Calculated properties

Fe2CoNi (space group Amm2) by MACE-MPA-0 (machine-learned potential) (remark: doubtful: it relaxed to a cell whose proportions differ from the given one's by over 8%) -> shear modulus (Hill average) 54.62 GPa, Young's modulus (Hill average) 146.1 GPa
MgZn2O3 (space group R3), +2.4% biaxial strain in the (0001) plane by MACE-MPA-0 (machine-learned potential) -> energy relative to the unstrained cell 8.518 meV/atom, mean in-plane stress, positive in tension 4.402 GPa
hafnium silicon telluride (space group P4/nmm) by PBE+D3(BJ) -> energy of formation -0.78 eV per atom
Mg2Cd2SeTe3 (space group Fmm2) by PET-OMAD-S+D3(BJ) (machine-learned potential) -> shear modulus (Hill average) 10.95 GPa, Young's modulus (Hill average) 30.31 GPa, Poisson's ratio (Hill average) 0.384, longitudinal speed of sound in a polycrystal 3.421 km/s, transverse speed of sound in a polycrystal 1.487 km/s, elastic Debye temperature 159.5 K
NiMn (space group P4/mmm), uniaxial strain ∥ [001]: -0.75% by DFT-PBEsol -> net moment 0.00 μB per atom
α-manganese selenide (space group Fm-3m) by DFT-PBE (remark: not the ground state) -> net moment 2.32 μB per atom
Hf2Ta2NbC5 (space group R-3m) by DFT-PBEsol -> density of states within about 0.2 eV of the Fermi level 0.266 states/eV per atom
CSi2O6 (space group C2) by DFT-PBE -> density 2.833 g/cm³, mean distance to the nearest neighbour 1.495 Å, lattice constant a 7.672 Å, lattice constant b 4.881 Å, lattice constant c 5.142 Å, β of the conventional cell 91.04 °
GeHfO4 (space group P-6m2) by MACE-MPA-0 (machine-learned potential) -> volume 25.7 Å³ per atom [observed: GeHfO4 (I41/a): volume = 10.34 Å³/atom (diffraction)]
Mo3Mn3Pt2 (space group P-6m2), uniaxial strain ∥ [1-100]: +0.8% by DFT-PBEsol -> mean transverse strain -0.227 %
In3Ga2AlAs6 (space group P3m1) by DFT-PBEsol -> elastic constant C44 25.30 GPa, Poisson's ratio (Hill average) 0.284, Vickers hardness (empirical estimate) 4.646 GPa, longitudinal speed of sound in a polycrystal 4.417 km/s, transverse speed of sound in a polycrystal 2.426 km/s, elastic Debye temperature 273.8 K
Co6Ge2Si (space group P-6) by PET-OMat-S (machine-learned potential) -> elastic constant C44 95.47 GPa, Poisson's ratio (Hill average) 0.297, longitudinal speed of sound in a polycrystal 5.901 km/s, transverse speed of sound in a polycrystal 3.169 km/s, elastic Debye temperature 466.7 K
IrSbS (space group Pca2_1) by SCAN (remark: doubtful: it includes the strain energy of another functional's geometry) -> energy of formation -0.57 eV per atom
MgZn4O5 (space group C2/m) by MACE-MPA-0+D3(BJ) (machine-learned potential) -> volume 9.8 Å³ per atom
ZrSi3C4 (space group P3m1) by HSE06@PBE -> calculated band gap 1.59 eV
BiSbTe3, ultrathin sheet by PBE+D3 -> ionization potential 5.25 eV